Calculated properties

| Formula | Symmetry | Case | Method | Result | experiment |
|---|---|---|---|---|---|
| Au4Li3 | Immm | - | DFT-HSE06 | density of states within about 0.2 eV of the Fermi level 0.210 states/eV per atom | - |
| CCl2F2 | Fdd2 | - | HSE06+D3 | lattice constant a 10.54 Å; lattice constant b 15.43 Å; lattice constant c 5.124 Å; density 1.928 g/cm³; mean distance to the nearest neighbour 1.502 Å; shortest distance from Cl to its first shell of neighbours 1.741 Å | a = 10.168, b = 14.964, c = 5.1 Å (1.5 K, powder neutron diffraction, on the paper's own axes) |
| ZnMoN2 | P-3m1 | - | DFT-r2SCAN | calculated band gap 0.00 eV | - |
| MgCd5Se6 | P-62m | - | vdW-DF-cx | calculated band gap 0.22 eV | - |
| TaOsAgO6 | P312 | +1% biaxial strain in the (0001) plane | DFT-r2SCAN | density of states within about 0.2 eV of the Fermi level 0.242 states/eV per atom; spin polarisation near the Fermi level 99.75 %; largest spin moment on one atom 1.603 μB; energy relative to the unstrained cell 2.069 meV/atom; mean in-plane stress, positive in tension 2.871 GPa | - |
| RbMgNaTe2 | I-4m2 | - | DFT-r2SCAN | calculated smallest direct gap 2.548 eV | - |
| C5H13Cl3N2Mn | P2_1 | - | PBEsol+SOC | calculated band gap 2.57 eV | - |
| TiNiAl4 | P2/c | - | SevenNet-0 (machine-learned potential) | volume 14.8 Å³ per atom | - |